First-principles data

When Ge4 Hf3 Pd4 Zr1 (Pm, no. 6) (-1% biaxial strain in the (001) plane) is calculated with r²SCAN, the average volume per atom is 16.6 Å³/atom.

We ran HSE on 87R-silicon carbide (R3m, no. 160) (+1.2% biaxial strain in the (11-20) plane) and found that its theoretical band-gap energy is 2.75 eV. Experimentally, unstrained SiC (4H, P63mc) has a band gap of 3.2 eV (298 K).

When MnCo7 (Fm-3m) is calculated with OFR2, the theoretical band-gap energy is 0.00 eV.

When Al2 C2 Cr3 Mo1 (P3m1, no. 156) is calculated with GGA-PBEsol, the theoretical band-gap energy is 0.00 eV.

When PbMgF4 (Cmcm) is calculated with r²SCAN, the electron effective mass m* is 0.75 m_0.

When Br6 Cs1 I3 Rb2 (C2/m, no. 12) is calculated with CAM-B3LYP, the theoretical minimum vertical band gap is 5.855 eV.

When Al2 Ga1 In3 Sb6 (Cm, no. 8) (Cm order with 67% unlike pairs) is calculated with MS1 (remark: doubtful: it includes the strain energy of another functional's geometry), the ΔE vs. Pm order is 0.167 meV atom⁻¹.

When Sn3S2Te (P-3m1) is calculated with rSCAN, the average volume per atom is 26.8 Å³/atom.

We ran r²SCAN on Al1 Ca2 Ir2 (Immm, no. 71) and found that its E_form is -0.69 eV per atom.

We ran GGA-PBEsol on Hg2 Mg2 Se1 Te3 (P3m1, no. 156) and found that its theoretical band-gap energy is 0.00 eV.

When Mg2 O4 Pb1 (C2/m, no. 12) is calculated with HSE, the theoretical band-gap energy is 2.70 eV.

When Pb2ZrO2Se2 (I4/mmm) (+3% uniaxial strain along [110]) is calculated with DFT-LDA, the theoretical band-gap energy is 1.08 eV.

When Al2 Co1 Ge2 (C2/m, no. 12) is calculated with MACE-MPA-0 (machine-learned potential), the arithmetic mean of the Voigt and Reuss shear moduli is 33.75 GPa, the E_VRH is 91.14 GPa, the Hill-averaged Poisson ratio is 0.350, the v_L (polycrystal) is 5.169 km s⁻¹, the polycrystalline shear wave velocity is 2.481 km s⁻¹ and the Debye temperature Θ_D from the average sound velocity is 332.1 K.

When Al4 Co3 Rh1 (P4/mmm, no. 123) is calculated with MACE-MPA-0 (machine-learned potential), the bulk modulus is 192 GPa.

When Cd3Zn2Te4Se (Cm) (at 6 GPa) is calculated with HSE, the average volume per atom is 28.1 Å³/atom.

When B2 Pt3 Y1 (P6/mmm, no. 191) is calculated with HSE12s, the average volume per atom is 13.9 Å³/atom.

When Cu1 N2 P1 (I-42d, no. 122) (+2.4% biaxial strain in the (001) plane) is calculated with HSE06+BSE, the reflectance at 589 nm is 16.98 % and the index of refraction n for 589 nm light is 2.401.

We ran r²SCAN on Bi1 Cu2 (P63/mmc, no. 194) and found that its mass density is 10.48 g cm⁻³, its average nearest-neighbour interatomic distance is 2.737 Å, its cell length a is 4.727 Å, its unit cell dimension c is 5.504 Å and its Bi-site bond length averaged over the 11 nearest neighbours is 2.912 Å.

When HfVMoGa4 (I-4m2) is calculated with r²SCAN, the density of states within about 0.2 eV of the Fermi energy is 0.506 states/eV per atom.

When face-centered cubic iridium (+1.5% biaxial strain in the (110) plane) is calculated with MS2, the average volume per atom is 14.3 Å³/atom. In the lab, unstrained Ir (Fm-3m) shows a volume of 14.15 Å³/atom (diffraction).

We ran r2SCAN+SOC on Mo4 Nb5 (P-3m1, no. 164) and found that its theoretical band-gap energy is 0.00 eV.

When La1 O6 Ru2 Sc1 (C2/m, no. 12) is calculated with DFT-LDA, the density of states within about 0.2 eV of the Fermi energy is 0.499 states/eV per atom.

When Cr1 Hf2 N4 Nb1 (C2/m, no. 12) is calculated with GGA-PBEsol, the magnetic moment is 0.24 μB per atom.

When Tl2ZnSnSe4 (I-42m) is calculated with r²SCAN, the softest optical mode frequency at q = 0 (negative if unstable) is 11.77 cm⁻¹.